Computed values

- Eu(ClO4)3 [P63/m]: r2SCAN magnetization M 0.38 μB per atom
- MgSnN2 [I-42d]: r2SCAN calculated bandgap 1.50 eV [measured: MgSnN2 (alloy, Fm-3m): band gap = 2.3 eV]